## full-Heusler GaHfCo₂, (110) surface plane
r2SCAN meta-GGA results
adsorption energy of whole H2 in r2SCAN: -0.23 eV

## Y3P2Se [P-3m1]
r2SCAN+rVV10 results
net moment: 0.00 μB per atom

## Ga₃Hf₁₀Sb₃ [Fmm2]
r2SCAN meta-GGA results
energy of formation: -0.58 eV per atom

## Ge4Te3Se [R3m]
r2SCAN+rVV10 results
shear modulus: 26 GPa
Young's modulus: 64 GPa

## Ta₃N₅ (tantalum(V) nitride) [Cmcm], fluorine interstitial
the study of a defect (r2SCAN, against HSE06's band edges) results
defect's formation energy in mid-gap, under the growth that favours it: 1.94 eV
interstitial's formation energy in mid-gap, from its element: -1.88 eV

## SnMnCaO₄ [Imma]
r2SCAN+U results
energy of formation: -2.36 eV per atom

## Ti7SiN8 [Fm-3m]
DFT (PBEsol) results
shear modulus: 181 GPa
Young's modulus: 450 GPa

## defect chalcopyrite CdGa2S4 [I-4]
DD-RSH-CAM with spin-orbit coupling results
calculated band gap: 3.92 eV
experiment: band gap = 3.44 eV

## GaLa₃O₆ [Cmc2₁]
r2SCAN meta-GGA results
volume: 15.8 Å³ per atom

## Cd4ZnSe5 [R3m]
r2SCAN meta-GGA results
volume: 27.6 Å³ per atom

## Sn₁₅HfMg₁₆O₄₈ [R3]
r2SCANh results
volume: 11.2 Å³ per atom

## PdTbSb₂ [P4/nmm]
r2SCAN meta-GGA results
volume: 23.5 Å³ per atom

## SrCs₂I₄ [I4/mmm]
HSE06 hybrid DFT results
calculated band gap: 4.65 eV

## CaSb₄Te₇ [P3̄m1]
HSE06 hybrid DFT results
calculated least direct gap: 0.76 eV
calculated band gap with spin-orbit coupling: 0.35 eV

## Co3In2O8 [C2/m]
DFT (PBEsol) results
largest atomic moment: 0.33 μB
magnetisation: 0.09 T
size of the spin polarisation at Fermi level: 93 %
lead of parallel spins over the best other order: 4 meV per magnetic atom

## Mo₃InTe₃ [P6₃/m], (101̄0) surface plane
r2SCAN meta-GGA results
adsorption energy of whole NH3 in r2SCAN: -0.39 eV